Computed values

PtCu2Al (space group Fm-3m) / r2SCAN / volume 13 Å³ per atom
rubidium (space group Im-3m), biaxially strained by +1.6% in the (001) plane / PBE+SOC / volume 75 Å³ per atom; vs measured: unstrained Rb (Im-3m): volume 87.10 Å³/atom (5 K, diffraction)
HfSiC2 (space group R3m), uniaxially strained by -1% along [0001] / optB88-vdW / volume 13 Å³ per atom
B2 MgAg / r2SCAN / volume 18 Å³ per atom; vs measured: volume 18.00 Å³/atom (diffraction)
zinc-blende GaAs (space group F-43m) / CHGNet 0.3.0+D3(BJ) (machine-learned potential) / volume 22 Å³ per atom; vs measured: volume 22.59 Å³/atom (diffraction)
Al2PSb (space group P-4m2), uniaxially strained by +1.2% along [110] / PBEsol / volume 25 Å³ per atom
RhPtCuAl3 (space group P4mm) / PBEsol / volume 13 Å³ per atom
zinc silicon nitride (space group P3m1) / PBE / volume 11 Å³ per atom